DFT results

Q: What does HSE06 give for the (11-20) surface of NiPtO3 [R-3] (7.7 Å film) (remark: not the ground state)?
A: The total magnetic moment per atom is 0.27 Bohr magnetons per atom.

Task: estimate the r²SCAN+SOC result for Hf2Fe3Sn (10-10) [#194] (film 8.8 angstroms in thickness).
Answer: total magnetic moment per atom 0.91 Bohr magnetons per atom

Q: What does PBEsol give for the (110) surface of YHf4Co5 [P4/mmm] (8.9 Å film)?
A: The total magnetic moment per atom is 0.00 Bohr magnetons per atom.

Task: estimate the PBEsol result for MnCoPd2Ni8 [#2].
Answer: total magnetic moment per atom 0.89 Bohr magnetons per atom

Q: What does HSE12s give for a (100) film of Ca2CuFeO3S (about 8 Å thick)?
A: The total magnetic moment per atom is 0.62 Bohr magnetons per atom.

Q: What does r²SCAN give for MnFeCo20Ni2 [Amm2] (remark: doubtful: the result may owe much to the strain of another method's geometry)?
A: The total magnetic moment per atom is 1.75 Bohr magnetons per atom.

Q: What does HSE06 give for a film, in (101) orientation, of ZrTiAg (ca. 10 Å thick, outermost silver exchanged for lithium)?
A: The total magnetic moment per atom is 0.18 Bohr magnetons per atom.

Task: estimate the HSE06 result for U2PtC2 [#139].
Answer: total magnetic moment per atom 0.70 Bohr magnetons per atom

Q: What does PBEsol give for CoPtNi2 (110) [#99] (film 3.7 angstroms in thickness)?
A: The total magnetic moment per atom is 0.96 Bohr magnetons per atom.

Task: estimate the PBEsol result for CoNi5 [#187].
Answer: total magnetic moment per atom 0.80 Bohr magnetons per atom

Q: What does PBEsol give for HoCo2Si2 [#139]?
A: The total magnetic moment per atom is 0.76 Bohr magnetons per atom.

Task: estimate the r²SCAN result for a (010) film of HfCo6Zn5 (about 12 Å thick ({110} on the underlying cubic axes), with Hg for the outermost Zn).
Answer: total magnetic moment per atom 0.60 Bohr magnetons per atom

Q: What does OFR2 give for Ag2MoBr6 [#148]?
A: The total magnetic moment per atom is 0.22 Bohr magnetons per atom.

Q: What does HSE06 give for thulium orthovanadate [#88]?
A: The total magnetic moment per atom is 0.33 Bohr magnetons per atom.

Q: What does r²SCAN+SOC give for the (110) surface of Sc2CrF8 [C2/m] (5.1 Å film)?
A: The total magnetic moment per atom is 0.36 Bohr magnetons per atom.

Task: estimate the r²SCAN result for a (001) film of VPt3 (about 9 Å thick ({0001} on the underlying hexagonal axes)) (remark: doubtful).
Answer: total magnetic moment per atom 0.10 Bohr magnetons per atom

Q: What does PBEsol give for CoPd [#187]?
A: The total magnetic moment per atom is 1.08 Bohr magnetons per atom.
Measurements on CoPd (alloy, Fm-3m) find a saturation moment per atom of 1.165 μB (magnetic induction).

Q: What does r²SCAN give for CoGaGe [#129]?
A: The total magnetic moment per atom is 0.21 Bohr magnetons per atom.

Task: estimate the GAM result for the (010) surface of IrCo5 [Cm] (7.6 Å film).
Answer: total magnetic moment per atom 1.69 Bohr magnetons per atom

Task: estimate the r²SCAN result for CoPdSi (100) [#129] (film 14.0 angstroms in thickness).
Answer: total magnetic moment per atom 0.14 Bohr magnetons per atom

Task: estimate the PBEsol result for NaNdO2 [#141].
Answer: total magnetic moment per atom 0.75 Bohr magnetons per atom

Q: What does LDA give for a two-dimensional crystal of VPtS4 [#12] (N = 2 layers)?
A: The total magnetic moment per atom is 0.13 Bohr magnetons per atom.

Q: What does HSE06 give for a two-dimensional crystal of CoTeBr [#59] (N = 2 layers)?
A: The total magnetic moment per atom is 0.10 Bohr magnetons per atom.

Task: estimate the PBEsol+D3(BJ)+U result for matlockite-type gadolinium oxide chloride (100) (film 9.7 angstroms in thickness).
Answer: total magnetic moment per atom 2.33 Bohr magnetons per atom

Task: estimate the PBEsol result for Fe2Nb2O7 (110) [#12] (film 10.0 angstroms in thickness).
Answer: total magnetic moment per atom 0.73 Bohr magnetons per atom

Q: What does r²SCAN give for Fe2Co3Ge [#164]?
A: The total magnetic moment per atom is 1.81 Bohr magnetons per atom.

Q: What does r²SCAN give for Ba2CaRuFe2O9 [#164]?
A: The total magnetic moment per atom is 0.78 Bohr magnetons per atom.

Task: estimate the PBEsol result for Rh3CoGa4 [P4/mmm].
Answer: total magnetic moment per atom 0.05 Bohr magnetons per atom

Q: What does PBEsol give for Mn4Al4Si3Ge [#107]?
A: The total magnetic moment per atom is 0.53 Bohr magnetons per atom.

Q: What does AM05 give for FePdNi [#187]?
A: The total magnetic moment per atom is 1.28 Bohr magnetons per atom.

Task: estimate the r²SCAN result for the (001) surface of A15 Fe [Pm-3n] (7.2 Å film).
Answer: total magnetic moment per atom 2.81 Bohr magnetons per atom

Q: What does r²SCAN give for the (100) surface of Cs2OsCl5Br [I4mm] (14.6 Å film)?
A: The total magnetic moment per atom is 0.22 Bohr magnetons per atom.